Task: estimate the PBEsol result for RuSc4 [I4/m].
Answer: single-crystal elastic constant C33 162.4 GPa, single-crystal elastic constant C44 36.07 GPa, Poisson's ratio (Voigt–Reuss–Hill average) 0.300, v_L (polycrystal) 5.022 km/s, isotropic aggregate V_S 2.682 km/s and Debye temperature from elastic constants 324.6 K

Task: estimate the TPSS result for Ta2CAs [R3m].
Answer: V/N 14 Å³ per atom

Task: estimate the r2SCAN result for Ti6CN5 [P-31m].
Answer: calculated electronic band gap 0.0 eV

Q: What does CAM-B3LYP give for Zn3SnSe4 [R3m] (remark: without LO-TO splitting)?
A: The ω_max(Γ) is 224 cm-1.

Q: What does PET-OMat-S (machine-learned potential) give for Sn2PtCdO6 [Cmmm] (at 1.5 GPa)?
A: The lowest zone-centre optic mode frequency (negative when imaginary) is 64.60 cm-1.

Task: estimate the PET-MAD-S 1.6 (machine-learned potential) result for In3NAs2 [P3m1] (-1% biaxial strain in the (10-10) plane).
Answer: lowest zone-centre optic mode frequency (negative when imaginary) 34.61 cm-1

Q: What does WC give for K2Bi2O5 [P1]?
A: The effective mass of electrons is 2.26 m₀.

Q: What does r2SCAN give for Bi4CdZnSr4 [Cm]?
A: The E_form is -0.9 eV per atom.

Q: What does r²SCAN+D3(BJ) give for Sn3S2Se4 [P3m1] (-0.5% uniaxial strain along [0001])?
A: The lowest zone-centre optic mode frequency (negative when imaginary) is 20.24 cm-1.

Task: estimate the GW (G₀W₀@r²SCAN) result for CuNa4KO2Se [P4/mmm].
Answer: calculated electronic band gap 3.2 eV

Task: estimate the LDA result for TaS2 [R-3m].
Answer: V/N 19 Å³ per atom
Measurements on TaS2 (Fmm2) find a volume of 35.06 Å³/atom (diffraction).

Q: What does r2SCAN give for Ca2Pd2Si [Immm]?
A: The polarization-averaged intraband plasma energy is 4.681 eV and the product of resistivity and electron mean free path, averaged over directions is 17.02 10⁻¹⁶ Ω m².

Q: What does PET-OMat-S+D3(BJ) (machine-learned potential) give for MgCdZn3S5 [R3m]?
A: The lowest zone-centre optic mode frequency (negative when imaginary) is 32.44 cm-1, the isotropic average of the lattice thermal conductivity tensor at 300 K is 8.223 W/m-K, the phonon thermal conductivity perpendicular to the c-axis at 300 K is 10.22 W/m-K, the κ_ph ∥ c at 300 K is 4.235 W/m-K and the average κ_L at 300 K (isotopically pure) is 8.598 W/m-K.

Q: What does TPSS give for Bi4Mg5Sr [P-3m1]?
A: The calculated electronic band gap is 0.3 eV.

Task: estimate the PBEsol result for InGa2AsBi2 [I-4m2] (remark: without LO-TO splitting).
Answer: ω_max(Γ) 213 cm-1

Task: estimate the r²SCAN+rVV10 result for ZnN2 [C2/m].
Answer: V/N 13 Å³ per atom

Task: estimate the HSE06 result for hexagonal SnNi3 (+2.4% uniaxial strain along [1-100]).
Answer: density of states within about 0.2 eV of the Fermi energy 0.332 states/eV per atom, strain energy 4.806 meV per atom and uniaxial stress σ (positive in tension) 5.051 GPa

Q: What does r2SCAN give for RuLaBa2O6 [R-3] (-1% uniaxial strain along [0001]) (remark: not the ground state)?
A: The magnetization M is 0.3 μB/atom.

Task: estimate the rMS-RPBEl result for In3PAs2 [Imm2].
Answer: V/N 28 Å³ per atom

Q: What does HSE06 give for HfNb2Ni6Ga3 [Immm] (remark: doubtful: the cell and its end members may not have kept one structure)?
A: The energy relative to the composition-weighted average of NbNi2Ga and HfNi2Ga in their Fm-3m forms is -3.249 meV per atom.

Q: What does r2SCAN give for PdRuF6 [R-3] (-0.5% biaxial strain in the (0001) plane)?
A: The maximum local spin moment is 1.398 μ_B, the strain energy is 0.079 meV per atom and the direction-averaged in-plane stress σ_ip (positive for tension) is -0.228 GPa.

Task: estimate the PBEsol result for CaS3 [Aea2] (remark: without LO-TO splitting).
Answer: ω_max(Γ) 479 cm-1

Q: What does AM05 give for TiNiGe [P-6m2]?
A: The E_form is -0.7 eV per atom.

Task: estimate the r²SCAN+SOC result for VWTa2C4 [Amm2].
Answer: V/N 11 Å³ per atom

Task: estimate the WC result for CdPt2Fe [P4/mmm] (remark: doubtful: it includes the strain energy of another functional's geometry).
Answer: E_form -0.3 eV per atom

Q: What does r²SCAN+D3(BJ) give for TiGeSi2O8 [Immm] (+1.6% biaxial strain in the (001) plane) (remark: without LO-TO splitting)?
A: The ω_max(Γ) is 901 cm-1.

Task: estimate the PBEsol result for TaNbPt2 [C2/m] (+1.6% biaxial strain in the (001) plane) (remark: without LO-TO splitting).
Answer: ω_max(Γ) 213 cm-1

Q: What does r²SCAN+D4 give for Ga4PAs3 [P-4m2]?
A: The calculated minimum direct band gap is 1.250 eV.
Experimentally, Ga4PAs3 (alloy, F-43m) has a band gap of 1.72 eV (film, photoluminescence).

Q: What does r2SCAN give for Co6NbTa [Fm-3m] (+3% biaxial strain in the (110) plane, other dimensions held)?
A: The calculated electronic band gap is 0.0 eV.

Q: What does r2SCAN give for Ti4CdZnO10 [Amm2]?
A: The static dielectric constant ε_0 is 12.

Q: What does PBEsol give for AlInAsP [Pmmn] (remark: without LO-TO splitting)?
A: The ω_max(Γ) is 300 cm-1.

Task: estimate the HSE06 result for In3Al2P5 [R3m].
Answer: V/N 24 Å³ per atom